{"compound": "AlAs", "system": "(110) thin film, ≈8-Å-thick layer", "method": "DFT-PBEsol", "cell length a [Å]": 4.020, "b [Å]": 5.685, "mean nearest-neighbor separation [Å]": 2.439, "thickness t measured between outermost atomic centres [Å]": 6.525}
{"compound": "LiAlH₄", "space_group": "P-43m", "system": "(110) face, 14.2 Å thick film", "method": "AM05", "computed smallest valence-to-conduction band gap at the same k-point [eV]": 3.876}
{"compound": "zinc-blende GaP", "space_group": "F-43m", "system": "(110) surface, 7.8 Å film", "experiment": "ionisation energy 6.01 eV ((110) face)", "method": "HSE06@PBE", "valence band maximum below the vacuum level [eV]": 5.8}
{"compound": "TiFeCl₆", "space_group": "R3", "method": "MACE-MPA-0 (machine-learned potential)", "remark": "doubtful: it includes the strain energy of another functional's geometry", "E_form [eV/atom]": -1.3}
{"compound": "ZnS", "space_group": "Cm", "system": "Cl substituting for S (site 4 of 5), 1 in 15", "experiment": "undoped ZnS (zincblende, F-43m): band gap 3.8 eV (direct)", "method": "DFT-PBE", "computed maximum gap around the Fermi energy [eV]": 1.766, "computed energy of the lowest unoccupied state relative to the highest occupied state [eV]": 0.000}
{"compound": "Li₃AlGa₂O₆", "space_group": "C2/m", "method": "PBE+D3", "E_form [eV/atom]": -2.1}
{"compound": "Al2Cl5F", "system": "sheet", "method": "PW91", "valence band maximum below the vacuum level [eV]": 7.6}
{"compound": "matlockite PbFCl", "system": "Se_Cl defect, 1-in-8 replacement", "experiment": "undoped PbFCl (P4/nmm): optical gap 4.59 eV (single crystal, transmission edge)", "method": "DFT-r2SCAN", "computed maximum gap around the Fermi energy [eV]": 2.343, "computed energy of the lowest unoccupied state relative to the highest occupied state [eV]": 0.711}
{"compound": "TaWMo₂Se₈", "space_group": "Pmm2", "system": "I_Se defect (next to 1 Mo and 2 W), 1-in-16 replacement", "method": "PET-OMAD-S (machine-learned potential)", "remark": "doubtful: it includes the strain energy of another functional's geometry", "ΔE_sub [eV]": 1.3}
{"compound": "BaNCSCl", "space_group": "P2₁/m", "system": "(010) face, 4.6 Å thick film", "method": "PBE0@PBE", "valence band maximum below the vacuum level [eV]": 7.6}
{"compound": "SeS3", "space_group": "Cmc21", "method": "rev-vdW-DF2", "E_form [eV/atom]": 0.1}
{"compound": "Al₂AsBi", "space_group": "P3m1", "system": "(11-20) face, 12.8 Å thick film", "method": "PBE+D3", "computed bandgap energy [eV]": 0.6}